Simulation summary

Q: What does r2SCAN give for Sr₆In₂O (#225) (+0.5% axial strain in the [111] direction)?
A: The lattice constant a is 10.69 Å, the density is 4.195 g/cm³, the mean distance to the nearest neighbour is 2.842 Å, the shortest distance from Sr to its first shell of neighbours is 2.576 Å, the longest distance from Sr to its first shell of neighbours is 2.576 Å and the mean transverse strain is -0.090 %.

Q: What does r2SCAN give for FeNbF₆ (#225) (P = 4.5 GPa)?
A: The lattice constant a is 7.883 Å, the density is 3.563 g/cm³, the mean distance to the nearest neighbour is 1.971 Å, the shortest distance from Fe to its first shell of neighbours is 1.970 Å, the longest distance from Fe to its first shell of neighbours is 1.970 Å and the change in volume is -4.114 %.

Experiment gives C10H14O4Pt (P-1) a = 5.724, b = 7.075, c = 7.942 Å (single crystal, 200 K, single-crystal X-ray diffraction, on the paper's own axes).
Task: estimate the HSE06+D3 result for C₁₀H₁₄O₄Pt (#2) (-0.8% equibiaxial strain in (001)).
Answer: lattice constant a 5.742 Å, lattice constant b 6.833 Å, lattice constant c 7.908 Å, density 2.437 g/cm³, mean distance to the nearest neighbour 1.171 Å and shortest distance from Pt to its first shell of neighbours 1.980 Å

Task: estimate the r2SCAN result for Sn₂Ge₅Se₃Te₄ (#8) (+3% equibiaxial strain in (100)).
Answer: lattice constant a 42.18 Å, lattice constant b 4.268 Å, lattice constant c 4.669 Å, density 5.326 g/cm³, mean distance to the nearest neighbour 2.725 Å and shortest distance from Ge to its first shell of neighbours 2.579 Å

Task: estimate the r2SCAN result for Mg₃IrO₆ (#148).
Answer: lattice constant a 8.577 Å, lattice constant c 10.14 Å, density 5.571 g/cm³, mean distance to the nearest neighbour 1.958 Å, shortest distance from Mg to its first shell of neighbours 2.011 Å and longest distance from Mg to its first shell of neighbours 2.182 Å

Q: What does r2SCAN give for LaCuGe (#187) (-0.75% equibiaxial strain in (0001))?
A: The lattice constant a is 4.207 Å, the lattice constant c is 4.269 Å, the density is 6.980 g/cm³, the mean distance to the nearest neighbour is 2.697 Å, the shortest distance from La to its first shell of neighbours is 3.234 Å and the longest distance from La to its first shell of neighbours is 3.234 Å.

Task: estimate the r2SCAN result for IrRhSi2 (P21/m) (-0.5% biaxial strain in the (010) plane).
Answer: lattice constant a 5.531 Å, lattice constant b 3.182 Å, lattice constant c 6.310 Å, density 10.51 g/cm³, mean distance to the nearest neighbour 2.407 Å and shortest distance from Ir to its first shell of neighbours 2.415 Å

Task: estimate the r2SCAN result for Ti₂ZnGa (#123) (+2.4% equibiaxial strain in (001)).
Answer: lattice constant a 4.099 Å, lattice constant c 3.707 Å, density 6.155 g/cm³, mean distance to the nearest neighbour 2.763 Å, shortest distance from Zn to its first shell of neighbours 2.763 Å and longest distance from Zn to its first shell of neighbours 2.898 Å

Q: What does PBEsol give for Ti₂Co₄CuRh (#123) (P = 5 GPa)?
A: The lattice constant a is 3.616 Å, the lattice constant c is 13.97 Å, the density is 9.056 g/cm³, the mean distance to the nearest neighbour is 2.494 Å, the shortest distance from Cu to its first shell of neighbours is 2.469 Å and the longest distance from Cu to its first shell of neighbours is 2.557 Å.

Task: estimate the r2SCAN result for Ti6In2O (Fm-3m).
Answer: lattice constant a 8.340 Å, density 6.102 g/cm³ and mean distance to the nearest neighbour 2.343 Å

Q: What does HSE06+D3 give for HRhS₂ (#31)?
A: The lattice constant a is 3.524 Å, the lattice constant b is 7.802 Å, the lattice constant c is 4.591 Å, the density is 4.422 g/cm³, the mean distance to the nearest neighbour is 1.841 Å and the shortest distance from Rh to its first shell of neighbours is 2.340 Å.

Q: What does HSE06 give for InNbP₂O₈ (#12) (P = 3 GPa)?
A: The lattice constant a is 8.457 Å, the lattice constant b is 5.202 Å, the lattice constant c is 8.024 Å, the density is 3.748 g/cm³, the mean distance to the nearest neighbour is 1.663 Å and the shortest distance from O to its first shell of neighbours is 1.469 Å.

Q: What does r2SCAN give for Ta₂WMoN₄ (#156) (P = 8 GPa)?
A: The lattice constant a is 2.862 Å, the lattice constant c is 11.55 Å, the density is 14.14 g/cm³, the mean distance to the nearest neighbour is 2.166 Å, the shortest distance from Mo to its first shell of neighbours is 2.178 Å and the longest distance from Mo to its first shell of neighbours is 2.257 Å.

Q: What does r2SCAN give for CdMoF₆ (#148) (-0.8% equibiaxial strain in (0001))?
A: The lattice constant a is 5.178 Å, the lattice constant c is 15.08 Å, the density is 4.585 g/cm³, the mean distance to the nearest neighbour is 1.994 Å, the shortest distance from Mo to its first shell of neighbours is 1.960 Å and the longest distance from Mo to its first shell of neighbours is 1.960 Å.

Q: What does r2SCAN give for NbW3Ni4Ge4 (Pm) (+0.75% biaxial strain in the (001) plane)?
A: The lattice constant a is 6.293 Å, the lattice constant b is 3.655 Å, the lattice constant c is 7.139 Å, the density is 11.83 g/cm³, the mean distance to the nearest neighbour is 2.423 Å and the shortest distance from Ni to its first shell of neighbours is 2.298 Å.

Experiment gives unstrained TiB2 (P6/mmm) a density of 4.5 g/cm³ (pore-free). Experiment gives unstrained TiB2 (hexagonal, P6/mmm) a = 3.028 Å.
Task: estimate the r2SCAN result for hexagonal TiB₂ (+3.6% axial strain in the [112̄0] direction).
Answer: lattice constant a 3.048 Å, lattice constant c 3.201 Å, density 4.401 g/cm³, mean distance to the nearest neighbour 1.953 Å, shortest distance from Ti to its first shell of neighbours 2.364 Å and longest distance from Ti to its first shell of neighbours 2.404 Å

Q: What does r2SCAN give for Cr3Mo3Si2 (R-3) (-1% uniaxial strain along [1-100])?
A: The lattice constant a is 6.614 Å, the lattice constant c is 16.29 Å, the density is 8.023 g/cm³, the mean distance to the nearest neighbour is 2.359 Å, the shortest distance from Mo to its first shell of neighbours is 2.360 Å and the longest distance from Mo to its first shell of neighbours is 2.945 Å.

Task: estimate the r2SCAN result for TaNb₃As₄Se₄ (#5).
Answer: lattice constant a 6.270 Å, lattice constant b 12.29 Å, lattice constant c 6.269 Å, density 7.831 g/cm³, mean distance to the nearest neighbour 2.640 Å and β of the conventional cell 109.3 °

Experiment gives LaMnO3 (Pnma) a = 5.539 Å (orthorhombic perovskite, powder, a, setting, neutron PDF refinement, on the paper's own axes) and a density of 6.89 g/cm³ (pseudocubic distorted perovskite, calculated from crystal structure).
Task: estimate the r2SCAN result for orthorhombic perovskite LaMnO₃.
Answer: lattice constant a 5.545 Å, lattice constant b 7.823 Å, lattice constant c 5.544 Å, density 6.680 g/cm³ and mean distance to the nearest neighbour 2.075 Å

As measured, CaS2C2O6F6 (R-3) has a = 5.605 Å (synchrotron X-ray powder diffraction).
Q: What does r2SCAN+D3(BJ) give for CaS₂C₂O₆F₆ (#148) (remark: doubtful: the pseudopotential, basis or grid may have caused an error)?
A: The lattice constant a is 5.241 Å, the lattice constant c is 31.16 Å and the density is 2.273 g/cm³.

As measured, unstrained SiC (51R, R3m) has a = 3.08, c = 129 Å and a density of 3.218 g/cm³ (300 K).
Q: What does r2SCAN give for 51R-SiC (#160) (+1.2% axial strain in the [0001] direction)?
A: The lattice constant a is 3.075 Å, the lattice constant c is 129.9 Å, the density is 3.192 g/cm³, the mean distance to the nearest neighbour is 1.887 Å, the shortest distance from Si to its first shell of neighbours is 1.886 Å and the longest distance from Si to its first shell of neighbours is 1.911 Å.

Q: What does r2SCAN give for CaLaY₂Te₄ (#10) (+1.6% axial strain in the [001] direction)?
A: The lattice constant a is 7.657 Å, the lattice constant b is 4.407 Å, the lattice constant c is 7.852 Å, the density is 5.750 g/cm³, the mean distance to the nearest neighbour is 3.117 Å and the shortest distance from Y to its first shell of neighbours is 3.079 Å.

Task: estimate the r2SCAN result for SrCoPdO6 (P-31m) (+2% uniaxial strain along [0001]).
Answer: lattice constant a 4.975 Å, lattice constant c 11.09 Å, density 4.877 g/cm³, mean distance to the nearest neighbour 1.963 Å, shortest distance from Co to its first shell of neighbours 1.844 Å and longest distance from Co to its first shell of neighbours 1.844 Å

Q: What does r2SCAN give for SnPbSi₄CGe₅ (#146) (+0.8% equibiaxial strain in (0001))?
A: The lattice constant a is 6.791 Å, the lattice constant c is 19.54 Å, the density is 5.191 g/cm³, the mean distance to the nearest neighbour is 2.271 Å, the shortest distance from Sn to its first shell of neighbours is 2.347 Å and the longest distance from Sn to its first shell of neighbours is 2.585 Å.